With HSE06, we obtain for Cs2MoOBr5 (I4mm) (+3% (001) biaxial strain) (remark: without LO-TO splitting) a highest Γ-point phonon frequency of 1024 cm-1.
With PBEsol, we obtain for the Ca-La-Mg compound CaLaMg4 (Immm) (remark: without LO-TO splitting) a highest Γ-point phonon frequency of 236 cm-1.
Calculations on ScRh2Ge2 (scandium rhodium germanide) (I4/mmm) with PBEsol yield a density of states within about 0.4 eV of the Fermi energy of 0.485 states/eV per atom.
Calculations on orthorhombic silicon disulfide with SevenNet-l3i5+D3(BJ) (machine-learned potential) yield a volume of 23 Å^3/atom. Experimentally, it has a volume of 24.96 Å³/atom (diffraction).
With r2SCAN, we obtain for Al2S2Se (Imm2) a speed of sound (shear waves, polycrystal) of 2.863 km/s and a Debye temperature Θ_D from the average sound velocity of 332.9 K.
Calculations on Ca4P2IBr (P2/m) with r2SCAN yield a mean distance d_avg of the 6 nearest atoms from the Ca site of 3.072 angstrom.
Calculations on wurtzite MgTe (P63mc) with MACE-MPA-0 (machine-learned potential) yield a volume of 34 Å^3/atom. When it is measured, the volume is 32.42 Å³/atom (diffraction).
Calculations on Zn6S2TeSe3 (P1) (+1.5% axial strain in the [001] direction) with PBEsol yield a volume of 22 Å^3/atom.
Calculations on the Hf-Pd-Ag-Al compound HfPdAgAl (F-43m) (pressurized to 10 GPa) with LDA yield a density of states within about 0.2 eV of the Fermi energy of 0.369 states/eV per atom and a Fermi velocity averaged over the Fermi surface of 5.333 10⁵ m/s.
With WC, we obtain for ordered Mg0.8Zn0.2O (Immm) a volume of 10 Å^3/atom.
With HSEsol, we obtain for ZnSc2In (Cmcm) a volume of 20 Å^3/atom.
Calculations on HfTa2NbC4 (hafnium tantalum niobium carbide) (Pmm2) with r2SCAN-L yield a density of states within about 0.2 eV of the Fermi energy of 0.325 states/eV per atom.
With MS1, we obtain for TaMo2N (Cmmm) a density of states within about 0.2 eV of the Fermi energy of 0.580 states/eV per atom and a Fermi velocity averaged over the Fermi surface of 4.391 10⁵ m/s.
With HSE06+D3, we obtain for rhombohedral Bi2Te3 (R-3m) (-1.2% uniaxial strain along [1-100]) a volume of 34 Å^3/atom. Experiment gives unstrained Bi2Te3 (R-3m) a volume of 33.95 Å³/atom (diffraction).
Calculations on the Mg-Ir-Cu compound Mg4IrCu3 (P4/mmm) with PET-MAD-S 1.6 (machine-learned potential) yield an elastic constant C11 of 172.0 GPa, an elastic constant C12 of 13.98 GPa, an elastic constant C13 of 79.92 GPa, an elastic constant C33 of 110.7 GPa and an elastic constant C44 of 69.12 GPa.
With Stillinger-Weber (force field), we obtain for ordered Hg0.6Zn0.4Te (I-4m2) (remark: without LO-TO splitting) a highest Γ-point phonon frequency of 258 cm-1.
Calculations on the Ni-Au-Pb compound NiAuPb2 (P-3m1) (under biaxial strain of -3.6% in the (10-10) plane, other dimensions fixed) with PET-MAD-S 1.6 (machine-learned potential) yield a strain energy E_s of 34.25 meV/atom and a mean biaxial stress (tension positive) of -7.736 GPa.
With r2SCAN, we obtain for ScAu2AgGa2 (P-3m1) a volume of 18 Å^3/atom.
Calculations on ordered Mg0.25Zn0.25Cd0.5Te (Cm) with mTASK yield an average electron effective mass of 0.17 m₀.
With r2SCAN, we obtain for BaPtS6 (barium platinum sulfide) (P-1) (remark: doubtful) a directional harmonic mean hole mass ⟨1/m_h*⟩⁻¹ of 1.149 m₀.
Calculations on the Ta-Nb-W compound Ta4NbW (C2/m) (-1.6% (010) biaxial strain) with r2SCAN (remark: without LO-TO splitting) yield a highest Γ-point phonon frequency of 216 cm-1.
With r2SCAN, we obtain for Ti2CSi (P63/mmc) (+1.5% biaxial strain in the (0001) plane, other dimensions held) an avg. NN distance r_NN of 2.276 angstrom, a shortest Si–X distance (X in the first shell) of 2.703 angstrom and a longest center-to-vertex distance in the Si coordination polyhedron of 2.703 angstrom.
Calculations on B2NAs (P-4m2) with r2SCAN (remark: without LO-TO splitting) yield a highest Γ-point phonon frequency of 862 cm-1.
With MACE-MPA-0 (machine-learned potential), we obtain for the Pd-Ni-Sn compound PdNi2Sn4 (R-3m) (pressurized to 12 GPa) (remark: without LO-TO splitting) a highest Γ-point phonon frequency of 243 cm-1.
With HSE06, we obtain for BaNiZnH6 (P-6m2) a volume of 10 Å^3/atom.
With PET-OMAD-S (machine-learned potential), we obtain for CdGePAs (I212121) a B_0 of 65 GPa.
Calculations on AgHg2BSe4 (I-4) (under biaxial strain of +1.6% in the (001) plane, other dimensions fixed) with MACE-MPA-0 (machine-learned potential) (remark: without LO-TO splitting) yield a highest Γ-point phonon frequency of 459 cm-1.
Calculations on wurtzite InP (P63mc) with PET-OMAD-S (machine-learned potential) (remark: without LO-TO splitting) yield a highest Γ-point phonon frequency of 321 cm-1. When InP (zinc blende, F-43m) is measured, the highest zone-centre phonon is 302 cm⁻¹ (confocal micro-Raman).
With r2SCAN, we obtain for PbZn3S4 (lead zinc sulfide) (P-43m) a directional harmonic mean hole mass ⟨1/m_h*⟩⁻¹ of 0.869 m₀.
Calculations on ordered Na0.5Li0.5InSe2 (I-4) with PBEsol yield a B_0 of 31 GPa.
Calculations on Rb2HOBr (P21/m) with r2SCAN yield a formation energy from the elements of -1.7 eV per atom.
Calculations on the Zr-Cu-Sn compound ZrCu2Sn (Fm-3m) with mBEEF yield a density of states within about 0.2 eV of the Fermi energy of 0.390 states/eV per atom and a Fermi velocity averaged over the Fermi surface of 5.220 10⁵ m/s.